Calculated properties

PET-OMAD-S (machine-learned potential) run on Si₄TaW (Cmmm, orthorhombic), Ti replacing Ta, 1 in 6 finished: substitution energy E_sub = -0.14 eV
PBE run on BrCs (I4/mmm, tetragonal), neutral H interstitial defect, under -1.5% of biaxial strain in the (001) plane, 32-atom cell finished: maximum host-atom displacement Δr_max = 0.021 Å
PBEsol run on shandite Rh₃S₂Sn₂, Fe replacing Rh, 8.33% Fe (remark: doubtful) finished: unit-cell parameter a = 5.600 Å, cell length c = 13.27 Å, mean dopant-site bond length (CN = 2) = 2.164 Å, ΔV_atom/V_atom = -1.128 %
MACE-MPA-0 (machine-learned potential) run on CNb₂(10-10) surface (P-3m1, trigonal), 10.8 Å film finished: surface energy = 2.72 J/m2
PW91 run on body-centered cubic Au(110) surface, 9.2 Å film (remark: doubtful: it includes the strain energy of another functional's geometry) finished: surface energy = 0.65 J/m2 [lab value: Au (fcc, Fm-3m): mean surface energy 1.4 J/m²]
LDA run on Co₂Si₂Zr(100) surface (I4/mmm, tetragonal), 5.6 Å film finished: WF = 4.72 eV
PBEsol run on BiBrCdO₂(010) surface (P2₁/m, monoclinic), 4.2 Å film finished: electron affinity χ = 3.65 eV
PBE run on CaCo₄O₈ (R-3m, rhombohedral), Cl replacing O (site 2 of 2), 1 in 16 (remark: doubtful) finished: density of states within about 0.4 eV of the Fermi energy = 0.499 states/eV per atom, spin polarization around the Fermi energy = -30.62 %, net μ_spin per cell = 1.765 μB
r²SCAN run on Li₂N₂Sn(11-20) surface (P-3m1, trigonal), 8.1 Å film finished: theoretical band gap Eg = 0.94 eV
PBE+D4 run on BaCuH₆In(110) surface (F-43m, cubic), 10.8 Å film finished: WF = 3.82 eV
r²SCAN run on O₅Ta₂(010) surface (Cmmm, orthorhombic), 19.3 Å film (remark: doubtful: it includes the strain energy of another functional's geometry) finished: surface energy = 0.75 J/m2
PBE run on MoSi₆W₂ (Fmmm, orthorhombic) finished: unit-cell parameter a = 4.562 Å, b-axis lattice constant = 7.869 Å, cell length c = 13.68 Å, crystallographic density Dx = 8.548 g cm⁻³, mean NN distance = 2.607 Å, min. internuclear distance = 2.598 Å
HSE06 run on Al₆NP₅ (P31m, trigonal), neutral interstitial N, 36-atom cell finished: theoretical width of the largest electronic gap close to EF = 1.296 eV, theoretical energy gap between occupied and unoccupied states = 1.296 eV, net μ_spin per cell = 1 μB, largest atomic spin magnetic moment = 0.281 μB
PBEsol run on GeN₈Si₅ (I-4, tetragonal), neutral Ge-on-Si antisite (site 1 of 2), 56-atom cell, from the pure elements finished: E_f = 2.46 eV
PBE+D3(BJ) run on hexagonal GaTe finished: unit-cell parameter a = 4.075 Å, cell length c = 16.64 Å, crystallographic density Dx = 5.476 g cm⁻³, mean NN distance = 2.560 Å, average layer spacing d_avg = 8.320 Å [lab value: a = 4.06, c = 16.96 Å (GaS type); GaTe (monoclinic, C2/m): density 5.44 g/cm³]
PBEsol run on AlGaPSb (P3m1, trigonal), Hg replacing Al, 11.1% Hg (remark: doubtful) finished: net μ_spin per cell = 0.030 μB, largest atomic spin magnetic moment = 0.002 μB
LDA run on MoP, (10-10) film, about 8 Å thick finished: density of states within about 0.2 eV of the Fermi energy = 0.662 states/eV per atom
PBE run on Al3Sb2As (P3m1), Sn substituting for Al (next to 1 As and 3 Sb), 1 in 12 finished: theoretical width of the largest electronic gap close to EF = 0.424 eV, theoretical energy gap between occupied and unoccupied states = 0.000 eV
PBEsol run on S₄SeSn₄Te₃ (R3m, rhombohedral), neutral vacancy on the S sublattice (site 1 of 2), 24-atom cell finished: density of states within about 0.4 eV of the Fermi energy = 0.337 states/eV per atom
SevenNet-l3i5 (machine-learned potential) run on 3C-CSi, N replacing C, 1 in 16 finished: substitution energy E_sub = -1.11 eV
rev-vdW-DF2 run on SSeSn₂ (Amm2, orthorhombic), two-dimensional crystal, 4 layers (remark: doubtful) finished: ionisation energy = 4.53 eV
r²SCAN run on CN₅Ti₆ (C2/m, monoclinic) finished: density of states within about 0.4 eV of the Fermi energy = 0.361 states/eV per atom
PBEsol run on BC₁₅, two-dimensional crystal, middle pair (remark: doubtful) finished: WF = 5.23 eV
PBE run on AlGa₆O₁₂Sc (P1, triclinic), neutral Sc-on-Ga antisite (site 1 of 6), 40-atom cell, from the pure elements finished: E_f = -4.21 eV
r²SCAN run on MoP₃TaW(010) surface (Amm2, orthorhombic), 9.7 Å film finished: density of states within about 0.2 eV of the Fermi energy = 0.609 states/eV per atom
HSEsol run on MgO (Fm-3m, cubic) finished: theoretical band gap Eg = 6.42 eV [lab value: band gap 7.8 eV (direct)]
PBEsol run on GeS₂Sb₂Te₂ (R3m, rhombohedral), two-dimensional crystal, 1 layer (remark: doubtful) finished: ionisation energy = 6.27 eV
PBEsol run on CoFe, (110) thin film, about 10 Å thick, with Hf for the outermost Fe finished: density of states within about 0.2 eV of the Fermi energy = 0.675 states/eV per atom, spin polarization around the Fermi energy = -14.42 %, largest atomic spin magnetic moment = 2.740 μB
PBEsol run on Bi₂Pt(100) surface (I4/mmm, tetragonal), 5.1 Å film finished: surface energy = 0.81 J/m2
PBEsol run on GaInN₂ (P3m1, trigonal), neutral vacancy on the In sublattice (site 1 of 2), under +2.4% of biaxial strain in the (0001) plane (on the ordered crystal's own axes), 32-atom cell finished: theoretical width of the largest electronic gap close to EF = 0.216 eV [lab value: In0.5Ga0.5N (alloy, wurtzite, P63mc): band gap 1.75 eV (film, 295 K, optical absorption)]
PBE+D3 run on face-centered cubic Cu(111) surface, 4.2 Å film (remark: doubtful: it includes the strain energy of another functional's geometry) finished: surface energy = 2.01 J/m2 [lab value: Cu (Fm-3m): mean surface energy 1.65 J/m² (solid-vapour)]
SevenNet-0 (machine-learned potential) run on alpha-quartz GeO₂(0001) surface (P3₂21, trigonal), 5.8 Å film finished: surface energy = 1.55 J/m2